MACE-MPA-0 (machine-learned potential) gives PtNiSi (P4<sub>2</sub>/mmc) a bulk modulus B of 174 GPa.
MACE-MPA-0 (machine-learned potential) gives MgTaZn (P4/nmm) a heat of formation of 0.0 eV atom⁻¹.
GGA-PBEsol predicts that Hf2Au3Ag (P4mm) has a density of states N(E) averaged over approximately E<sub>F</sub> ± 0.2 eV of 0.490 states/eV per atom, a C11 of 175.5 GPa, a C12 of 175.4 GPa, a C13 of 125.8 GPa, a C33 of 292.1 GPa and a C44 of 67.02 GPa.
HSE gives Sc<sub>2</sub>ZrZnC (P4/mmm) a density of states N(E) averaged over approximately E<sub>F</sub> ± 0.4 eV of 0.431 states/eV per atom and a highest Γ-point phonon frequency of the simulation cell of 575.9 cm⁻¹.
r2SCAN+rVV10 predicts that Hg2SbPO4I2 (Pm) (remark: doubtful: the cell and its end members may not have kept one structure) has an energy of mixing ΔE<sub>mix</sub> (reference states: HgSbO<sub>2</sub>I and HgPO<sub>2</sub>I, both in space group P21/m) of 20.30 meV/atom.
GGA-PBEsol predicts that Ga5PSb4 (Cm) has a volume per atom of 27 A^3/atom.
r²SCAN predicts that RuB (ruthenium monoboride) (Immm) has a dimensionless electron–phonon coupling λ<sub>el</sub>-ph of 0.235 and an electron MFP at room temperature of 17.11 nm.
PET-MAD-S 1.6 (machine-learned potential) gives In<sub>3</sub>AlP<sub>2</sub>As<sub>2</sub> (Pmm2) a lattice thermal conductivity (κ<sub>xx</sub> + κ<sub>yy</sub> + κ<sub>zz</sub>)/3 at room temperature of 19.34 W/(m·K) and an average lattice thermal conductivity of the isotopically pure crystal at room temperature of 19.37 W/(m·K).
GGA-PBEsol gives TaMo7 (P4/mmm) a lowest zone-centre optic mode frequency (negative when imaginary) of 137.4 cm⁻¹.
As measured, BaO (Fm-3m) has a highest zone-centre phonon of 146 cm⁻¹ (infrared TO mode). GGA-PBEsol gives NiAs-type barium oxide (P6<sub>3</sub>/mmc) (initial symmetry P63/mmc) (remark: without LO-TO splitting) a highest phonon wavenumber at q = 0 (without LO–TO splitting) of 427 cm⁻¹.
SevenNet-l3i5 (machine-learned potential) gives Ca<sub>2</sub>NiAuN (P4/mmm) a heat of formation of -0.7 eV atom⁻¹.
GGA-PBEsol gives TiNb2Mo (F-43m) a density of states N(E) averaged over approximately E<sub>F</sub> ± 0.2 eV of 1.470 states/eV per atom, an average v<sub>F</sub> of 4.511 10⁵ m/s, a G<sub>VRH</sub> of 34.67 GPa, a Young's modulus (Voigt–Reuss–Hill average) of 97.90 GPa, a C11 of 265.3 GPa and a C12 of 145.2 GPa.
LDA gives Cd<sub>4</sub>ZnSe<sub>5</sub> (I-4m2) a heat of formation of -0.6 eV atom⁻¹.
r²SCAN predicts that Mg<sub>7</sub>ZnGe<sub>4</sub> (P-43m) has a volume per atom of 21 A^3/atom.
GGA-PBEsol predicts that NaLi<sub>2</sub>BN<sub>2</sub> (I4/mmm) (remark: doubtful) has a hole effective mass (harmonic mean over directions) of 1.045 m0.
In experiments on unstrained Ni0.5Pt0.5 (alloy, Fm-3m), the saturation moment per atom is 0.22 μB (average moment per atom). LDA gives NiPt (R-3m) (+2.25% (10-10) biaxial strain) a magnetization M of 0.5 μ_B/atom.
PBE0 predicts that RbAsH<sub>2</sub> (Imm2) has a volume per atom of 25 A^3/atom.
HSE12s gives TaVRu<sub>2</sub> (P4/mmm) (fixed ZrVRu<sub>2</sub> cell) a lowest zone-centre optic mode frequency (negative when imaginary) of 119.3 cm⁻¹.
r²SCAN predicts that Y<sub>2</sub>TeSe (R3m) (uniaxial [11-20] strain of -1.5%) has a density of states N(E) averaged over approximately E<sub>F</sub> ± 0.2 eV of 0.181 states/eV per atom, a strain energy of 1.699 meV/atom and a longitudinal stress in uniaxial tension (+) or compression (−) of -1.362 GPa.
TM gives LaAu<sub>2</sub>ZnGa (I-4m2) a density of states N(E) averaged over approximately E<sub>F</sub> ± 0.2 eV of 0.621 states/eV per atom.
HSE gives BaSrCrTaO<sub>6</sub> (F-43m) (at p = 4 GPa) (remark: not the ground state) a computed E<sub>gap</sub> of 3.7 eV.
PET-OMat-S (machine-learned potential) gives BaSrSb (P4/nmm) a heat of formation of -0.8 eV atom⁻¹.
r²SCAN gives Si<sub>2</sub>Ge<sub>3</sub>C (Imm2) (applied [010]–[100] shear of +2.25%) (remark: without LO-TO splitting) a highest phonon wavenumber at q = 0 (without LO–TO splitting) of 651 cm⁻¹.
GGA-PBEsol gives Sc<sub>3</sub>HfZr<sub>2</sub>Ni<sub>6</sub> (C2/m) (+2% (001) biaxial strain) a density of states N(E) averaged over approximately E<sub>F</sub> ± 0.4 eV of 0.888 states/eV per atom, a strain energy of 6.125 meV/atom and an average in-plane stress (tensile positive) of 2.917 GPa.